DFT results

| Compound | Space group | Case | Theory | Remark | Result | measured |
|---|---|---|---|---|---|---|
| hexagonal Ga2 Y1(11-20) surface | P6/mmm | 8.5 Å film | PBEsol | doubtful | D(E) averaged from about 0.2 eV below to about 0.2 eV above E_F 0.771 states/eV per atom | - |
| monoclinic Cl3 In4 N3 | Cm | - | r²SCAN+rVV10 | - | theoretical smallest valence-to-conduction band gap at the same k-point 0.599 eV | - |
| monoclinic Al3 As2 In3 P2 Sb2 | Cm | - | PBE | doubtful: it includes the strain energy of another functional's geometry | formation energy per atom -0.3 eV atom⁻¹ | - |
| orthorhombic As1 O8 Sb1 Ta2 | Pnn2 | - | PBE | - | theoretical bandgap 3.0 eV | - |
| orthorhombic Ge1 Mo3 Si5 | Fmm2 | neutral molybdenum-site vacancy (VMo) (next to 1 Ge and 9 Si), 27-atom cell, from the pure elements | PBEsol | - | formation enthalpy 3.9 eV | - |
| hexagonal Mo1 S2 Se2 W1 | P-6m2 | neutral sulfur-site vacancy (VS), 24-atom cell, from the pure elements | LAK | doubtful: it includes the strain energy of another functional's geometry | formation enthalpy 3.0 eV | - |
| rhombohedral Ga2 N1 P1 | R3m | neutral phosphorus-on-nitrogen antisite (PN), 28-atom cell | PBEsol | - | avg. 1NN radial relaxation around the defect (+ outward, − inward) 0.280 Å; displacement d_max of the most displaced host atom 0.315 Å | - |
| rhombohedral Al1 Co1(11-20) surface | R-3m | 8.0 Å film | PBEsol | - | mean nearest-neighbour distance 2.419 Å; separation of the film's two opposite outermost atomic planes 6.905 Å; minimum distance between any two atoms 2.325 Å | - |
| tetragonal Ba2 Hf1 O6 Zr1 | P4/mmm | - | PET-MAD-S 1.6 (machine-learned potential) | - | Voigt–Reuss–Hill shear modulus 102.9 GPa; Hill-averaged Young's modulus 253.4 GPa; elastic modulus C11 289.2 GPa; elastic modulus C12 108.4 GPa; elastic modulus C13 74.04 GPa; elastic modulus C33 323.7 GPa | - |
| rhombohedral Al3 Cr1 O6 | R3 | neutral aluminum-site vacancy (VAl) (site 1 of 3), 40-atom cell | PBE | - | avg. 1NN radial relaxation around the defect (+ outward, − inward) 0.172 Å; displacement d_max of the most displaced host atom 0.229 Å | - |
| rhombohedral Cr1 Na1 Se2 | R-3m | - | HSEsol | - | magnetic moment 0.8 μB/atom | saturation moment per atom = 0.75 μB (single crystal, in a saturating field, 2 K, SQUID magnetometry) |
| CdZnSeTe | R3m | - | WC | - | formation energy per atom -0.4 eV atom⁻¹ | - |
| monoclinic Ta2 Ti1 W3 | P2/m | - | PBE | - | theoretical bandgap 0.0 eV | - |
| In3Ga2P3As2 | Imm2 | - | PBEsol | doubtful: the gap is so narrow that the bands may be inverted | directionally averaged hole effective mass (harmonic mean) 0.070 m_0 | - |
| rhombohedral Bi2 Ge1 Te4 | R-3m | isolated sheet, 1 layer | r²SCAN | - | E_vac − E_CBM 4.1 eV | - |
| TiO2-II | Pbcn | (010) surface, 11.2 Å film | SCAN | - | ionization energy 7.4 eV | TiO2 (phase not stated): ionisation energy = 7.3 eV |
| hexagonal Mo3 Se8 W1 | P-6m2 | neutral fluorine interstitial defect (F_{i}), 36-atom cell | LDA | doubtful | net spin magnetisation per cell 0.002 μB; largest on-site spin moment 0.001 μB | - |
| TaSiC2 | R3m | - | PBEsol | - | volume 12 Å3/atom | - |
| monoclinic Hf2 N4 Ti1 Zr1 | C2/m | - | r²SCAN | - | lattice parameter a 10.50 Å; b-axis lattice constant 3.174 Å; unit cell dimension c 5.496 Å | - |
| cubic Ag3 F4 Na1 | Pm-3m | - | PBEsol | - | excess enthalpy over a mechanical mixture of Fm-3m AgF and Fm-3m NaF 13.13 meV per atom | - |
| tetragonal In1 N2 Sc1 | P4/mmm | - | PET-OMAD-S+D3(BJ) (machine-learned potential) | - | Voigt–Reuss–Hill shear modulus 127.2 GPa; Hill-averaged Young's modulus 314.7 GPa; elastic modulus C11 398.9 GPa; elastic modulus C12 88.44 GPa; elastic modulus C13 123.2 GPa; elastic modulus C33 329.8 GPa | - |
| trigonal K2 O1 | P-3 | - | PBE+D3(BJ) | - | theoretical bandgap 1.7 eV | - |
| trigonal N3 Ti1 Zr2 | P-3m1 | - | PBEsol | - | volume 11 Å3/atom | - |
| rhombohedral C1 Ge3 | R3m | neutral carbon-on-germanium antisite (CGe) (next to 3 C), 28-atom cell | LAK | - | D(E) averaged from about 0.4 eV below to about 0.4 eV above E_F 0.150 states/eV per atom | - |